Calculated properties

Crystal & Space group & System & Functional & Remark & Calculated VBM–CBM gap [eV] & experiment \\
\hline
CsInS2 & R-3m & - & HSE06 hybrid DFT & - & 2.84 & - \\
Ba2CuAgCd2S5 & Cm, no. 8 & under biaxial strain of +2.25% in the (001) plane, other dimensions fixed & evGW0@PBEsol & - & 1.60 & - \\
Pb2Zn2SeSTe2 & Pm, no. 6 & in the unit cell of Pb2Sn2SeSTe2 & HSE06 hybrid DFT & doubtful: a control may not isolate what it is meant to, or may not be quite as described & 0.94 & - \\
MgZn4Se2Te3 & I-4m2, no. 119 & uniaxially strained by -2.4% along [001] & HISS+SOC & - & 2.21 & - \\
AtCl3 & Cmc21 & +1.8% shear strain between [100] and [001] & r2SCAN+rVV10 & - & 1.56 & - \\
theta-Al2O3 & - & - & DD-RSH-CAM+SOC & - & 8.85 & band gap 7.4 eV (θ) \\
Na2LaYTe4 & P2/m & - & HSE06 hybrid DFT & - & 1.98 & - \\
K2TaNbO6 & Imm2, no. 44 & under biaxial strain of -2% in the (010) plane & DD-r2SCANH+SOC & doubtful: the cell's symmetry or starting geometry may have kept it from a lower structure & 3.69 & unstrained KTa0.5Nb0.5O3 (alloy): band gap 3.6 eV \\
ZnCdSb2P2 & P1 & - & HSEsol & - & 0.43 & - \\
RhNiCu6 & P4/mmm, no. 123 & - & HISS & - & 0.00 & - \\
γ-Si3N4 & Fd-3m, no. 227 & - & r2SCAN meta-GGA & - & 4.03 & band gap 4.8 eV (cubic spinel, powder, soft X-ray absorption and emission spectroscopy) \\
Cu2CaGeS2Te2 & Fmm2 & - & GW (G0W0@HSE06) & - & 1.96 & - \\
Sc3InN4 & I4/mmm & at 1.5 GPa & HSE06 hybrid DFT & - & 1.61 & - \\
SnGe7Si4 & P1 & +0.8% biaxial strain in the (001) plane & r2SCAN meta-GGA & - & 0.41 & - \\
LaSi2 & P63mc, no. 186 & - & HSE06 hybrid DFT & - & 0.00 & LaSi2 (C_c): band gap 0 eV (a metal, no gap) \\
AgCuHgSnS4 & I-4, no. 82 & under biaxial strain of +1.5% in the (100) plane & vdW-DF2 & - & 0.00 & - \\